[r2SCAN+rVV10] MgMoO3(SeO3) (P21): net magnetic moment μ = 0.00 μB/atom
[r2SCAN+rVV10] LiAg3S2 (Pccm): computed smallest direct gap = 1.86 eV
[rev-vdW-DF2] WReP (F-43m): ρ_calc = 13.37 g/cm^3, energy relative to competing phases = 461 meV/atom, total DOS at the Fermi energy = 0.19 per eV per atom
[HSE] Ba2AgBS4 (Amm2): computed bandgap energy = 2.86 eV
[a fit to the RPA's screening (on r2SCAN's bands)] Pb2HgF6 (P-62m): range-separation parameter of the model dielectric function = 1.38 Å⁻¹
[r2SCAN+rVV10] full-Heusler Co2HfSi: E_f = -0.59 eV per atom
[r²SCAN] LiCa2Zn (Amm2): E_f = -0.10 eV per atom
[r²SCAN] C15 ZrMo2 (Fd-3m): E_f = -0.13 eV per atom; vs observed: formation enthalpy -17.4 kJ/mol (powder, high-temperature direct synthesis calorimetry)